Simulation summary

Compound, Symmetry, Case, Method, Remark, Result, expt.
calcium zinc oxide (Ca3ZnO), Pm-3m, -, r2SCAN-L, -, calculated energy band gap 0.0 eV, -
CO2, Pa-3, -, RPA@r2SCAN, -, heat of formation -1.4 eV/atom, -
C10H6O6, C2/c, -, BEEF-vdW, -, atomic volume 11 Å³ per atom, "volume 10.47 Å³/atom (296 K, diffraction)"
Ba2SeH2, I4/mmm, -, PET-MAD-S 1.6 (machine-learned potential), -, atomic volume 24 Å³ per atom, -
Ba5As2OSe, P4/mmm, -, TPSSh, -, calculated smallest valence-to-conduction band gap at the same k-point 1.161 eV; median optical excitation energy 4.297 eV, -
intermetallic FePt3Ni2, Cmmm, -, SevenNet-0 (machine-learned potential), -, bulk modulus 211 GPa, -
orthorhombic antiperovskite Sr3SiO, -, -, MACE-MPA-0 (machine-learned potential), -, atomic volume 26 Å³ per atom, volume 25.54 Å³/atom (diffraction)
C8H32B6CrO2, P2_1/c, external pressure of 3 GPa, HSE, "not the ground state; doubtful: the run may have ended in a false, metastable or unconverged electronic or spin state", me* 5.30 m_e, -
strontium lithium phosphide (SrLiP), P6_3/mmc, -, r2SCAN0, -, calculated smallest valence-to-conduction band gap at the same k-point 3.089 eV, -
CrNbO3, R-3c, -, GGA-PBEsol, doubtful: two programs disagree under PBEsol, reflectivity R(λ = 589 nm) 34.07 %; optical extinction coefficient at a wavelength of 589 nm 1.616, -
lithium nitride (Li3N), P6/mmm, +1.2% (0001) biaxial strain, PBE0, -, calculated energy band gap 2.6 eV, unstrained Li3N (P6/mmm): band gap 2.2 eV (300 K)
Ag4SeF2, P2_1/m, -, GGA-PBEsol, -, atomic volume 17 Å³ per atom, -
intermetallic Ti4VIn3, I4/mmm, -, r²SCAN, -, calculated energy band gap 0.0 eV, -
intermetallic Ni6Cu2SnPb11, Pm, -, SOGGA11, -, electronic density of states near the Fermi level (within about 0.4 eV) 0.517 states/eV per atom, -
Fe2TeS6, P4_2/mnm, external pressure of 5 GPa, r²SCAN, -, lattice parameter along the a axis 5.397 Å; cell length c 10.90 Å; crystallographic density Dx 4.516 g cm⁻³; average distance from each atom to its closest neighbor 2.268 Å; minimum first-shell distance around S 2.232 Å; longest S bond length in the first coordination shell 2.563 Å, -
SiGe3N4O2, P1, +3% (001) biaxial strain, GGA-PBEsol, -, atomic volume 14 Å³ per atom, -
intermetallic InGa2, I4/mmm, "ε = +3% along [100], all other strain components zero", r²SCAN, -, average distance from each atom to its closest neighbor 2.968 Å; minimum first-shell distance around In 3.141 Å; longest In bond length in the first coordination shell 3.235 Å, -
TaCu2Al, P63/mmc, -, EAM (force field), without LO-TO splitting, highest optical phonon frequency at Γ 303 cm-1, -
C4H10NO5Re, Pca2_1, external pressure of 1.5 GPa, rVV10, -, calculated energy band gap 3.6 eV, -
potassium sodium niobium selenide (KNaNb2Se6), Cmm2, -, r²SCAN, -, heat of formation -1.0 eV/atom, -
plutonium copper silicide (PuCu2Si2), I4/mmm, -, r²SCAN, -, heat of formation -0.5 eV/atom, -
Cs2AgBiCl6 double perovskite, Fm-3m, -2.25% (001) biaxial strain, SCAN+rVV10, -, me* 0.37 m_e, -
potassium mercury chloride (KHgCl3), Pm-3m, -, r²SCAN, -, heat of formation -1.3 eV/atom, KHgCl3 (phase not stated): formation enthalpy -1.391 eV/atom
TaTiW4, C2/m, +0.8% uniaxial strain along [010], r²SCAN, -, electronic density of states near the Fermi level (within about 0.2 eV) 0.680 states/eV per atom; strain energy Es 1.041 meV per atom; uniaxial tensile stress (negative in compression) 2.450 GPa, -